Computed values

DFT (r2SCAN) run on cubic NbC, substitutional antimony impurity at the niobium site, 1 in 16 finished: unit cell dimension a = 4.506 Å, average nearest-neighbor distance at the 6-coordinate dopant site = 2.265 Å, atomic volume change ΔΩ/Ω0 = 1.621 %
hybrid DFT (HSE06) run on MgHfO3 [R-3, #148] finished: unit cell dimension a = 5.308 Å, length of lattice vector c = 14.12 Å, calculated density = 7.251 g/cm3, ⟨dNN⟩ = 2.036 Å, min. internuclear distance = 2.023 Å
DFT (r2SCAN) run on TaPt12In3 [P4/mmm, #123], substitutional germanium impurity at the indium site (site 1 of 2), 1 in 6 finished: unit cell dimension a = 3.998 Å, length of lattice vector c = 15.93 Å, average nearest-neighbor distance at the 12-coordinate dopant site = 2.798 Å, atomic volume change ΔΩ/Ω0 = -0.746 %
DFT (r2SCAN) run on Hf2CrB6 [P-31m, #162], substitutional tantalum impurity at the hafnium site, 1 in 6 finished: unit cell dimension a = 5.334 Å, length of lattice vector c = 3.375 Å, average nearest-neighbor distance at the 12-coordinate dopant site = 2.452 Å, atomic volume change ΔΩ/Ω0 = -0.955 %
hybrid DFT (HSE06) run on chalcopyrite AgAlS2 [I-42d] finished: unit cell dimension a = 5.734 Å, length of lattice vector c = 10.38 Å, calculated density = 3.873 g/cm3, ⟨dNN⟩ = 2.337 Å, average nearest-neighbor distance around S (CN = 4) = 2.416 Å [experiment: a = 5.707, c = 10.28 Å (chalcopyrite, 298 K), density 3.94 g/cm³ (chalcopyrite)]
DFT (r2SCAN) run on FeRh4 [I4/mmm], Os substituting for Fe, 1 in 5 (remark: not the ground state) finished: unit cell dimension a = 2.690 Å, length of lattice vector c = 18.74 Å, average nearest-neighbor distance at the 12-coordinate dopant site = 2.640 Å, atomic volume change ΔΩ/Ω0 = 0.320 %
DFT (r2SCAN) run on Hg2Zn4S3Se3 [P1, #1] finished: unit cell dimension a = 3.991 Å, lattice parameter b = 6.613 Å, length of lattice vector c = 10.69 Å
DFT (r2SCAN) run on Sc3NiC4 [Immm] finished: unit cell dimension a = 3.444 Å, lattice parameter b = 4.354 Å, length of lattice vector c = 11.85 Å, calculated density = 4.517 g/cm3, ⟨dNN⟩ = 1.870 Å, min. internuclear distance = 1.455 Å [experiment: a = 3.411, b = 4.391, c = 11.923 Å (single crystal, single-crystal X-ray diffraction, on the paper's own axes)]
hybrid DFT (HSE06) run on sillimanite (Al2SiO5) [Pnma, #62], substitutional tin impurity at the silicon site, 1 in 4 finished: unit cell dimension a = 7.758 Å, lattice parameter b = 5.868 Å, length of lattice vector c = 7.557 Å, average nearest-neighbor distance at the 4-coordinate dopant site = 1.901 Å, atomic volume change ΔΩ/Ω0 = 3.480 %
DFT (r2SCAN) run on Y8AsP3Te4 [R-3m], Lu substituting for Y (next to 1 As, 2 P and 3 Te), 1 in 16 finished: unit cell dimension a = 8.271 Å, length of lattice vector c = 21.15 Å, average nearest-neighbor distance at the 6-coordinate dopant site = 2.941 Å, atomic volume change ΔΩ/Ω0 = -0.447 %
DFT (r2SCAN) run on NaSr3RuO6 [R-3c, #167] (remark: not the ground state) finished: unit cell dimension a = 9.632 Å, length of lattice vector c = 11.51 Å [experiment: a = 9.607, c = 11.513 Å (diffraction)]
DFT (r2SCAN) run on Ni2ZrGe2 [I4/mmm] finished: unit cell dimension a = 3.836 Å, length of lattice vector c = 9.953 Å
DFT (r2SCAN) run on Sc4AsS3 [I4/mmm] finished: unit cell dimension a = 5.284 Å, length of lattice vector c = 10.56 Å, calculated density = 3.953 g/cm3, ⟨dNN⟩ = 2.637 Å, min. internuclear distance = 2.631 Å
DFT (r2SCAN) run on BeSiSb2 [I-42d], Al substituting for Si, 1 in 8 finished: unit cell dimension a = 5.816 Å, length of lattice vector c = 11.73 Å, average nearest-neighbor distance at the 4-coordinate dopant site = 2.644 Å, atomic volume change ΔΩ/Ω0 = 0.390 %
hybrid DFT (HSE06) run on Y2ZnO4 [C2/m, #12], substitutional cadmium impurity at the zinc site, 1 in 4 finished: unit cell dimension a = 13.45 Å, lattice parameter b = 3.539 Å, length of lattice vector c = 9.834 Å, average nearest-neighbor distance at the 2-coordinate dopant site = 2.006 Å, atomic volume change ΔΩ/Ω0 = 1.154 %
DFT (PBEsol) run on Sr2Zn3O5, (010) thin film, about 8 Å thick (on the ordered crystal's own axes) finished: unit cell dimension a = 3.339 Å, lattice parameter b = 18.23 Å, ⟨dNN⟩ = 2.041 Å, vertical height h between the lowest and highest atoms = 6.702 Å
DFT (r2SCAN) run on Pb8S3Se3Te2 [Pm, #6] finished: unit cell dimension a = 7.561 Å, lattice parameter b = 4.376 Å, length of lattice vector c = 14.54 Å
DFT (r2SCAN) run on In2PBi [I-42d] finished: unit cell dimension a = 6.343 Å, length of lattice vector c = 12.50 Å
DFT (PBEsol) run on CoPd2 [I4/mmm, #139] finished: unit cell dimension a = 2.687 Å, length of lattice vector c = 11.10 Å
DFT (r2SCAN) run on CrPd12Sn3 [P4/mmm], Zn substituting for Sn (site 1 of 2), 1 in 6 finished: unit cell dimension a = 3.974 Å, length of lattice vector c = 15.73 Å, average nearest-neighbor distance at the 12-coordinate dopant site = 2.789 Å, atomic volume change ΔΩ/Ω0 = -1.210 %
DFT (r2SCAN) run on wolframite InNbO4, substitutional germanium impurity at the niobium site, 1 in 4 finished: unit cell dimension a = 4.812 Å, lattice parameter b = 5.754 Å, length of lattice vector c = 5.142 Å, average nearest-neighbor distance at the 6-coordinate dopant site = 1.908 Å, atomic volume change ΔΩ/Ω0 = -1.942 %
DFT (r2SCAN) run on CuCoGaO4 [Imma, #74] (remark: not the ground state) finished: unit cell dimension a = 5.824 Å, lattice parameter b = 5.850 Å, length of lattice vector c = 8.352 Å
DFT (r2SCAN) run on Y4InSe3 [I4/mmm, #139], substitutional sulfur impurity at the selenium site (site 2 of 2), 1 in 15 finished: unit cell dimension a = 5.882 Å, length of lattice vector c = 11.78 Å, average nearest-neighbor distance at the 6-coordinate dopant site = 2.871 Å, atomic volume change ΔΩ/Ω0 = -0.505 %
DFT (r2SCAN) run on In5P3S3 [Pm, #6], substitutional thallium impurity at the indium site (next to 1 P and 3 S), 1 in 15 finished: unit cell dimension a = 4.109 Å, lattice parameter b = 12.30 Å, length of lattice vector c = 5.848 Å, average nearest-neighbor distance at the 4-coordinate dopant site = 2.587 Å, atomic volume change ΔΩ/Ω0 = 0.420 %